First-principles data

* Sr₂H₃Br (space group P3̄m1): evGW0 from r2SCAN Eg^dir (evGW₀) 4.32 eV
* LiBH₄ (space group Pnma): evGW0 from r2SCAN Eg^dir (evGW₀) 10.99 eV
* potassium lead tantalum oxide (KPb₂Ta₃O₁₀) (space group P4/mmm): evGW0 from r2SCAN Eg^dir (evGW₀) 4.71 eV
* potassium lithium molybdenum oxide (KLiMoO₄) (space group Cc): evGW0 from r2SCAN Eg^dir (evGW₀) 8.06 eV
* Rb2Te5 (space group C2/m): evGW0 from r2SCAN Eg^dir (evGW₀) 1.33 eV
* Na₂GeBr₄ (space group Fmm2): evGW0 from r2SCAN Eg^dir (evGW₀) 4.23 eV
* Tl₃SbTe₃ (space group P1): evGW0 from PBE Eg^dir (evGW₀) 1.15 eV
* CaAl2Si2-type Cd₂BaAs₂ (space group P3̄m1): evGW0 from PBE Eg^dir (evGW₀) 0.84 eV; vs measured: band gap 0.73 eV (powder, photoluminescence)
* ordered Mg₀.₂₅Zn₀.₇₅O (space group Pm3̄m): evGW0 from r2SCAN Eg^dir (evGW₀) 5.07 eV; vs measured: Mg0.25Zn0.75O (alloy, P63mc): band gap 3.83 eV (film, optical absorption)
* OsAsP (space group P2/m): evGW0 from r2SCAN Eg^dir (evGW₀) 1.32 eV
* LiNbRhIn (space group F-43m): evGW0 from PBE Eg^dir (evGW₀) 1.23 eV
* CdGeP₂S₆ (space group R3): evGW0 from r2SCAN Eg^dir (evGW₀) 3.46 eV
* Ga₂ZnSiN₄ (space group I4̄2m): evGW0 from r2SCAN Eg^dir (evGW₀) 4.46 eV
* KMgSb (space group P4/nmm): evGW0 from r2SCAN Eg^dir (evGW₀) 2.47 eV
* LiSi2N3 (space group Cmc21): evGW0 from r2SCAN Eg^dir (evGW₀) 8.09 eV
* hexagonal Y₂O₂S (space group P3̄m1): evGW0 from PBE Eg^dir (evGW₀) 4.95 eV
* Na₃Br₃Cl₂O₄ (space group C2/m): evGW0 from PBE Eg^dir (evGW₀) 4.57 eV
* inverse spinel SnZn₂O₄ (space group Imma): evGW0 from r2SCAN Eg^dir (evGW₀) 3.59 eV
* LiGaO2 (space group Pna21): evGW0 from r2SCAN Eg^dir (evGW₀) 6.54 eV; vs measured: band gap 5.6 eV (powder, optical band gap)